According to SevenNet-l3i5 (machine-learned potential), Al₄Au₄TeSe₇ [Pm] has a volume of 27.9 Å³ per atom.
According to GGA-PBEsol, Mg3Hg2STe4 [R3m] has a volume of 31.6 Å³ per atom.
According to MACE-MPA-0 (machine-learned potential), Ti2Ru2CoCuAl2 [P-4m2] (P-4m2 order with 33% unlike pairs) has a volume of 13.6 Å³ per atom.
Experiment gives Sn2Nb (Fddd) a volume of 22.12 Å³/atom (diffraction). According to PET-MAD-S 1.6 (machine-learned potential), Sn₂Nb [P6₄22] has a volume of 20.7 Å³ per atom.